DFT results

## Zn3TeS2(010) (Cc), outermost layer ZnTeS, subsurface Zn, from the bulk band edges
HSE06 hybrid DFT results
valence band maximum below the vacuum level: 6.13 eV

## YAgSe2 (P212121), (001) surface, ending in Se over YAg, Se and Se, from the bulk band edges
HSE06 hybrid DFT results
valence band maximum below the vacuum level: 6.26 eV

## Sb2S3 (C2/m), (20-1) surface, ending in Sb over Sb and S, from the bulk band edges
HSE06 hybrid DFT results
valence band maximum below the vacuum level: 5.40 eV

## Si2NCl5(011) (P21/c), outermost layer Cl, subsurface Cl, Cl, Cl and Si2Cl, from the bulk band edges
r2SCAN+rVV10 results
valence band maximum below the vacuum level: 7.80 eV

## Cr2P5O16 (P2/c), (010) surface, ending in 2 P over 4 O, from the bulk band edges
r2SCAN meta-GGA results
valence band maximum below the vacuum level: 7.59 eV

## Li2CdSiO4(010) (Pmn21), outermost layer Li2O2, subsurface O, from the bulk band edges
HSE06 hybrid DFT results
valence band maximum below the vacuum level: 7.10 eV

## BiN2F3(012) (P21/m), outermost layer Bi, subsurface NF, from the bulk band edges
HSE06 hybrid DFT results
valence band maximum below the vacuum level: 8.08 eV

## KTlO(001) (C2/m), outermost layer Tl, subsurface O, from the bulk band edges
HSE06 hybrid DFT results
valence band maximum below the vacuum level: 4.36 eV

## BaNb2O6(001) (Pmma), outermost layer half a layer of O, subsurface O, from the bulk band edges
HSE06 hybrid DFT results
valence band maximum below the vacuum level: 7.65 eV

## C7H6NNaO3S2(012) (P212121), outermost layer H, subsurface H, H and NaHOS, from the bulk band edges
r2SCAN+rVV10 results
valence band maximum below the vacuum level: 5.74 eV

## Ba2MoO5(01-1) (P1), outermost layer O (out of BaO), subsurface O, MoO, Ba (out of BaO) and O, from the bulk band edges
HSE06 hybrid DFT results
valence band maximum below the vacuum level: 5.89 eV

## LaMoO4 (C2/c), (010) surface, ending in 2 O over La, from the bulk band edges
r2SCAN+U results
valence band maximum below the vacuum level: 5.14 eV

## cubic SnO2(111) (Pa-3), outermost layer 3 O, subsurface Sn4O2, from the bulk band edges
HSE06 hybrid DFT results
valence band maximum below the vacuum level: 9.25 eV
observed: SnO2 (rutile, P42/mnm): ionisation energy = 8.5 eV

## YCuO3 (Pnma), (010) surface, ending in half a plane of Cu over O, from the bulk band edges
HSE06 hybrid DFT results
valence band maximum below the vacuum level: 8.14 eV

## KLaFe(CN)6(10-11) (P-31c), outermost layer half a layer of FeN2, subsurface K, from the bulk band edges
HSE06 hybrid DFT results
valence band maximum below the vacuum level: 6.61 eV

## SnGe2Si(101) (I-42d), outermost layer Ge, subsurface Sn, from the bulk band edges
HSE06 hybrid DFT results
valence band maximum below the vacuum level: 4.51 eV

## SrCaCu(PO4)2(010) (P-1), outermost layer O (out of SrO), subsurface PO (out of CaPO2), O, CaO (out of CaPO2), O, Sr (out of SrO) and Cu, from the bulk band edges
HSE06 hybrid DFT results
valence band maximum below the vacuum level: 10.42 eV

## ZnMnSiO4(001) (Cmcm), outermost layer half a layer of Mn, subsurface O, from the bulk band edges
HSE06 hybrid DFT results
valence band maximum below the vacuum level: 6.19 eV

## GaAlS3 (Cc), (010) surface, ending in GaAlS3 over GaAlS3, from the bulk band edges
HSE06 hybrid DFT results
valence band maximum below the vacuum level: 6.85 eV

## SrZnCr(PO4)2(01-1) (P-1), outermost layer 2 O, subsurface O and Cr, from the bulk band edges
r2SCAN+U results
valence band maximum below the vacuum level: 5.00 eV

## Ba7In2Se6F8 (C2/m), (010) surface, ending in Ba7In2Se6F8 over Ba7In2Se6F8, from the bulk band edges
HSE06 hybrid DFT results
valence band maximum below the vacuum level: 4.70 eV

## Ti2Pt2GaBi(112) (I-42d), outermost layer half a layer of Ti, subsurface GaBi, from the bulk band edges
r2SCAN meta-GGA results
valence band maximum below the vacuum level: 4.15 eV

## Cu2MgSnSe4(110) (I-4), outermost layer Se, subsurface CuMg, from the bulk band edges
r2SCAN meta-GGA results
valence band maximum below the vacuum level: 5.47 eV

## AgB4O6F(001) (C2), outermost layer O, subsurface BO, from the bulk band edges
r2SCAN meta-GGA results
valence band maximum below the vacuum level: 6.29 eV

## Zn8Se7S(100) (F-43m), outermost layer half a layer of Zn, subsurface Se3S, from the bulk band edges
HSE06 hybrid DFT results
valence band maximum below the vacuum level: 5.96 eV

## half-Heusler ThPtSn(110), outermost layer ThPtSn, subsurface ThPtSn, from the bulk band edges
HSE06 hybrid DFT results
valence band maximum below the vacuum level: 4.06 eV

## SmSI (R-3m), (0001) surface, ending in I over Sm, from the bulk band edges
r2SCAN+rVV10 results
remark: 4f levels left out
valence band maximum below the vacuum level: 6.40 eV

## Sb2Se3 (P21/c), (021) surface, ending in 2 Se over Sb, from the bulk band edges
HSE06 hybrid DFT results
valence band maximum below the vacuum level: 6.07 eV
observed: Sb2Se3 (orthorhombic, Pbnm setting, Pnma): ionisation energy = 5.13 eV ((100) face, XPS valence band edge and secondary electron cut-off)

## MnAl2Te4(001) (I-42m), outermost layer half a layer of Mn, subsurface 2 Te, from the bulk band edges
r2SCAN+rVV10 results
valence band maximum below the vacuum level: 5.92 eV

## GaAl3As4 (P-43m), (110) surface, ending in GaAlAs2 over Al2As2, from the bulk band edges
HSE06 hybrid DFT results
valence band maximum below the vacuum level: 5.72 eV

## CuIn2PSe2(001) (I-4m2), outermost layer half a layer of Cu, subsurface Se, from the bulk band edges
r2SCAN+rVV10 results
valence band maximum below the vacuum level: 4.95 eV

## AgSnO(AsO4) (C2/c), (100) surface, outermost layer O, subsurface O and AgSnOAs, from the bulk band edges
HSE06 hybrid DFT results
valence band maximum below the vacuum level: 7.25 eV